[PBE] Ge3Si in P3m1, no. 156, ε_[0001] = -1.5%, uniaxial (remark: without LO-TO splitting): top optical phonon = 391 cm-1
[PBEsol] Ge5HfN8 in Pm, no. 6 (remark: doubtful): hole mass (harmonic mean over directions) = 1.446 m_e
[r2SCAN+D4] wurtzite AsIn, biaxial ε∥ = -4.5%, (0001) plane (remark: doubtful: the gap is so narrow that the bands may be crossed or inverted): computed band gap = 0.12 eV; vs lab value: AsIn (wurtzite, P63mc): band gap 0.44 eV (nanostructure, 300 K, polarized photocurrent spectroscopy)
[revTPSS] CoNiRu2Si8 in Cm, no. 8, ε_[001] = -2%, uniaxial: density of states within about 0.4 eV of the Fermi level = 0.292 states/eV per atom
[GW (G0W0@PBE)] CuAu-ordered AlGaN2: computed band gap = 4.31 eV
[LDA] Al2AsP in R3m, no. 160, biaxial ε∥ = +1.2%, (0001) plane: volume = 21.6 Å³/atom
[PBEsol] AlNO4 in P3121: computed smallest direct gap = 5.671 eV
[PBEsol] PtNi3GeSi3 in Pm, +1% uniaxial strain along [100]: density of states within about 0.2 eV of the Fermi level = 0.285 states/eV per atom, energy relative to the unstrained cell = 0.747 meV/atom, uniaxial stress, positive in tension = 1.829 GPa
[PBE+U] O10SbTa3 in Pmm2, no. 25: hole mass (harmonic mean over directions) = 1.832 m_e
[LDA] Co3V13 in P4/mmm, no. 123 (remark: doubtful: it includes the strain energy of another functional's geometry): energy of formation = -0.13 eV/atom
[PET-OMat-S (machine-learned potential)] AlGa2N4Y in Pm, no. 6, biaxial ε∥ = -2.4%, (001) plane: volume = 12.6 Å³/atom
[PBE] tetragonal perovskite O3PbTi, biaxial ε∥ = +1.2%, (100) plane: lattice constant c = 4.809 Å, density = 7.085 g/cm³, mean distance to the nearest neighbour = 1.990 Å, shortest distance from Pb to its first shell of neighbours = 2.481 Å, longest distance from Pb to its first shell of neighbours = 2.489 Å, strain normal to the (100) plane = -0.864 %; vs lab value: unstrained O3PbTi (P4mm): density 7.72 g/cm³ (ceramic); unstrained O3PbTi (tetragonal, P4mm): a = 3.902, c = 4.147 Å